1. KBa2O6Br (R-3): MACE-MPA-0 (machine-learned potential) (remark: doubtful) volume per atom 15.5 Å³/atom
2. trigonal MgScPt₂Ga₂ (P-3m1): PET-MAD-S 1.6 (machine-learned potential) formation enthalpy -0.93 eV per atom
3. Sm2CrMoO8 (I-4m2), +1.5% uniaxial strain along [001]: MACE-MPA-0 (machine-learned potential) ΔE vs. the undeformed cell 2.180 meV atom⁻¹, uniaxial stress (+ tensile, − compressive) 3.031 GPa
4. orthorhombic MnPt₇ (Cmmm), +1.5% biaxial strain in the (001) plane: WC average DOS within approximately ±0.2 eV of the Fermi level 1.201 states/eV per atom, spin polarization near the Fermi level 21.41 %, maximum local spin moment 3.656 Bohr magnetons
5. cubic Tl₆AlGaPtO₈ (F-43m): B3PW91 calculated min. direct gap 2.024 eV
6. trigonal KAg₃CdC₆N₆ (P312), +1.5% biaxial strain in the (0001) plane: r²SCAN volume per atom 20.2 Å³/atom
7. GaAl3P3As (R3m): r²SCAN CBM effective mass 0.33 m0
8. cubic TaAl (Pm-3m): optB88-vdW (remark: doubtful) average vF 4.592 10⁵ m/s
9. rhombohedral Li₂ReO₃ (R-3c): N12 (remark: not the ground state) calculated VBM–CBM gap 0.00 eV
10. monoclinic Li₂HgSiSe₃Te (Cc): r²SCAN hole effective mass (harmonic mean over directions) 0.669 m0, ΔE relative to the Cm configuration 0.805 meV atom⁻¹
11. hexagonal BaSe (P6₃/mmc): r²SCAN volume per atom 36.6 Å³/atom [measured: BaSe (Fm-3m): volume = 35.94 Å³/atom (diffraction)]
12. cubic CaVO₃ (Pm-3m): PBEsol average DOS within approximately ±0.2 eV of the Fermi level 0.302 states/eV per atom, spin polarization near the Fermi level 9.32 %, maximum local spin moment 0.206 Bohr magnetons
13. C4H4I2ZnN2 (C2/c): HSE06+D3(BJ) calculated VBM–CBM gap 2.58 eV
14. orthorhombic AgNCO (Cmcm), at 8 GPa: LDA hole effective mass (harmonic mean over directions) 0.699 m0
15. cubic HfCu₄Zn (F-43m): OFR2 average DOS within approximately ±0.2 eV of the Fermi level 0.185 states/eV per atom
16. C26H12S8 (P-1): PBEsol+D3 (remark: doubtful) CBM effective mass 3.05 m0
17. monoclinic Al₄InGaP₄As₂ (Cm), +1.5% uniaxial strain along [001]: r²SCAN longest Al bond length in the first coordination shell 2.491 angstrom, mean ε_trans -0.360 %
18. C3H5NTe2 (P-1): GW (G0W0 from HSE06) calculated min. direct gap 4.078 eV
19. cubic CrRh₃ (Pm-3m), -2% biaxial strain in the (001) plane: LDA net magnetization 0.26 μ_B/atom
20. trigonal CoPtPd₂Si₅ (P3m1), +1.5% uniaxial strain along [0001]: r²SCAN lattice constant a 3.715 angstrom, cell length c 11.51 angstrom, density 7.327 g cm⁻³, nearest-neighbor distance averaged over all atoms 2.353 angstrom, shortest Co–X distance (X in the first shell) 2.160 angstrom, longest Co bond length in the first coordination shell 2.656 angstrom
21. cubic CrSi (P2₁3), +3% biaxial strain in the (111) plane: BEEF-vdW (remark: doubtful: the average over energy may be far from the value at the Fermi level itself, and can even change the other way) average DOS within approximately ±0.2 eV of the Fermi level 1.162 states/eV per atom
22. cubic Ru₆CoAu (Pm-3): r²SCAN-L average DOS within approximately ±0.2 eV of the Fermi level 1.333 states/eV per atom, spin polarization near the Fermi level 9.08 %, maximum local spin moment 1.583 Bohr magnetons
23. hexagonal BaHSeI (P6₃mc): SevenNet-0 (machine-learned potential) single-crystal elastic constant C44 2.01 GPa, Poisson's ratio (Hill) 0.407, vL (polycrystal) 2.230 km s⁻¹, polycrystalline transverse sound velocity 0.883 km s⁻¹, Debye temperature from elastic constants 89.23 K
24. monoclinic Tl₂CuMnCl₆ (C2/m), spins parallel: HSE12 calculated VBM–CBM gap 0.49 eV
25. orthorhombic BaCaMg₄As₄ (Cmmm): PBEsol volume per atom 23.9 Å³/atom
26. hexagonal ZnTe (P6₃/mmc), at 6 GPa: vdW-DF-C09 volume per atom 25.8 Å³/atom [measured: ZnTe (F-43m) at ambient pressure: volume = 28.08 Å³/atom (diffraction)]
27. W3MoSi8 (Cmmm), +2.4% biaxial strain in the (010) plane: PET-MAD-S 1.6 (machine-learned potential) volume per atom 13.9 Å³/atom
28. ZrTiN2 (C2/m), -4.5% uniaxial strain along [100]: MS2 average DOS within approximately ±0.2 eV of the Fermi level 0.368 states/eV per atom
29. tetragonal ZnCN₂ (I-42d): PET-OMAD-S (machine-learned potential) formation enthalpy -0.12 eV per atom
30. C2H2N6O4 (P21/c), at 6 GPa: DD-PBE0 calculated VBM–CBM gap 6.00 eV
31. tetragonal Rb₅RhSeO₂ (P4/mmm): SevenNet-l3i5+D3(BJ) (machine-learned potential) single-crystal elastic constant C44 5.69 GPa, Poisson's ratio (Hill) 0.328, vL (polycrystal) 3.096 km s⁻¹, polycrystalline transverse sound velocity 1.568 km s⁻¹, Debye temperature from elastic constants 165.0 K
32. trigonal Nb₂CuCS₂ (P3m1): LDA calculated VBM–CBM gap 0.00 eV